DFT results

With DFT (PBEsol), we obtain for Al5RhRu5Nb (space group I-4m2) an elastic modulus C33 of 382.2 GPa, an elastic modulus C44 of 114.9 GPa, a Poisson's ratio (Voigt–Reuss–Hill average) of 0.280, a v_L (polycrystal) of 6.699 km/s, a polycrystalline shear wave velocity of 3.705 km/s and a Θ_D (elastic) of 515.5 K. Calculations on scheelite-type barium tungstate (space group I41/a) (initialized in the C2/c phase) with DFT (PBEsol) (remark: doubtful: a label or description may not fit the structure that was computed) yield an elastic modulus C33 of 83.04 GPa, an elastic modulus C44 of 26.76 GPa and a total-energy difference E − E_I41/a of 0.000 meV per atom. Calculations on Zn3Rh2Y (space group P6/mmm) with DFT (PBEsol) yield an elastic modulus C33 of 254.0 GPa, an elastic modulus C44 of 60.65 GPa, a Poisson's ratio (Voigt–Reuss–Hill average) of 0.332, a v_L (polycrystal) of 4.916 km/s, a polycrystalline shear wave velocity of 2.466 km/s and a Θ_D (elastic) of 325.5 K. With DFT (PBEsol), we obtain for ordered Cd0.25Zn0.75Te (space group I-42m) an elastic modulus C33 of 65.97 GPa, an elastic modulus C44 of 28.14 GPa, a Poisson's ratio (Voigt–Reuss–Hill average) of 0.310, a v_L (polycrystal) of 3.624 km/s, a polycrystalline shear wave velocity of 1.903 km/s and a Θ_D (elastic) of 205.2 K. Calculations on AlB2-type titanium diboride (space group P6/mmm) with r2SCAN meta-GGA yield an elastic modulus C33 of 467.0 GPa, an elastic modulus C44 of 267.3 GPa, a Poisson's ratio (Voigt–Reuss–Hill average) of 0.117, a v_L (polycrystal) of 11.70 km/s, a polycrystalline shear wave velocity of 7.707 km/s and a Θ_D (elastic) of 1230 K. As measured, it has a C33 of 458.1 GPa (single crystal, 300 K), a C44 of 250 GPa (hexagonal, single crystal, 298 K), a Poisson's ratio of 0.111 (single crystal, 300 K, rectangular parallelepiped resonance), a longitudinal speed of sound of 10.91 km/s (typical polycrystalline ceramic, density 4.48 g/cm3), a transverse speed of sound of 7.32 km/s (ceramic, density 4.48 g/cm3) and a Debye temperature of 820 K (calorimetric, low-temperature heat capacity). Calculations on Mg3FeLu4 (space group P4/mmm) (same cell size and shape as Lu4FeZn3) with DFT (PBEsol) yield an elastic modulus C33 of 108.3 GPa, an elastic modulus C44 of 60.43 GPa, a Poisson's ratio (Voigt–Reuss–Hill average) of 0.320, a v_L (polycrystal) of 4.077 km/s, a polycrystalline shear wave velocity of 2.098 km/s and a Θ_D (elastic) of 261.3 K. With r2SCAN meta-GGA, we obtain for MoAu3 (space group R-3m) an elastic modulus C33 of 243.2 GPa, an elastic modulus C44 of 31.29 GPa, a Poisson's ratio (Voigt–Reuss–Hill average) of 0.438, a v_L (polycrystal) of 3.528 km/s, a polycrystalline shear wave velocity of 1.172 km/s and a Θ_D (elastic) of 154.6 K. With DFT (PBEsol), we obtain for Nb3C2 (space group P4/mbm) an elastic modulus C33 of 461.6 GPa, an elastic modulus C44 of 148.9 GPa, a Poisson's ratio (Voigt–Reuss–Hill average) of 0.266, a v_L (polycrystal) of 7.544 km/s, a polycrystalline shear wave velocity of 4.259 km/s and a Θ_D (elastic) of 618.9 K. With r2SCAN meta-GGA, we obtain for CdSr2O3 (space group I4/mmm) an elastic modulus C33 of 195.9 GPa, an elastic modulus C44 of 52.86 GPa, a Poisson's ratio (Voigt–Reuss–Hill average) of 0.262, a v_L (polycrystal) of 5.507 km/s, a polycrystalline shear wave velocity of 3.129 km/s and a Θ_D (elastic) of 411.7 K. With r2SCAN meta-GGA, we obtain for BiCsS2 (space group R3m) an elastic modulus C33 of 77.14 GPa, an elastic modulus C44 of 20.71 GPa, a Poisson's ratio (Voigt–Reuss–Hill average) of 0.275, a v_L (polycrystal) of 3.533 km/s, a polycrystalline shear wave velocity of 1.969 km/s and a Θ_D (elastic) of 208.2 K. Calculations on SiP (silicon phosphide) (space group R3m) with r²SCAN+D3(BJ) yield an elastic modulus C33 of 33.61 GPa, an elastic modulus C44 of 12.02 GPa and a Poisson's ratio (Voigt–Reuss–Hill average) of 0.202. Calculations on SnCs2Cl5Br (space group I4mm) with r2SCAN meta-GGA yield an elastic modulus C33 of 17.73 GPa, an elastic modulus C44 of 8.18 GPa, a Poisson's ratio (Voigt–Reuss–Hill average) of 0.266, a v_L (polycrystal) of 2.392 km/s, a polycrystalline shear wave velocity of 1.352 km/s and a Θ_D (elastic) of 139.9 K.